{"formula": "SnSi4C", "sg": "Imm2", "case": "at 4 GPa", "xc": "r²SCAN", "longest Sn bond length in the first coordination shell [angstrom]": 2.234, "relative volume variation [%]": -3.591}
{"formula": "rhombohedral NiCu2Ba", "sg": "R3m", "xc": "r2SCAN+SOC", "density of states within about 0.2 eV of the Fermi energy [states/eV per atom]": 0.549, "mean Fermi velocity ⟨v_F⟩ [10⁵ m/s]": 4.914}
{"formula": "cubic AgPt4Sr", "sg": "F-43m", "xc": "MS-B86bl", "density of states within about 0.2 eV of the Fermi energy [states/eV per atom]": 0.550}
{"formula": "cubic Al3GaN4", "sg": "P-43m", "xc": "PBEsol+D3", "calculated direct band gap [eV]": 3.337, "experiment": "Al0.75Ga0.25N (alloy, wurtzite, P63mc): band gap 5.25 eV (film, 300 K, deep-UV photoluminescence)"}
{"formula": "orthorhombic K3SbS2Se2", "sg": "Fmm2", "xc": "HSE06", "calculated VBM–CBM gap [eV]": 2.91}
{"formula": "orthorhombic Hf3BN2", "sg": "Immm", "xc": "PET-OMAD-S (machine-learned potential)", "remark": "without LO-TO splitting", "highest-frequency Γ mode without LO–TO splitting [1/cm]": 671}
{"formula": "hexagonal GeC", "sg": "P-6m2", "xc": "GGA-PBEsol", "remark": "without LO-TO splitting", "highest-frequency Γ mode without LO–TO splitting [1/cm]": 921}
{"formula": "trigonal InSrP", "sg": "P3m1", "case": "lattice fixed to that of SrInAs", "xc": "GGA-PBEsol", "lowest optical phonon frequency at Γ (imaginary shown as negative) [1/cm]": 99.05}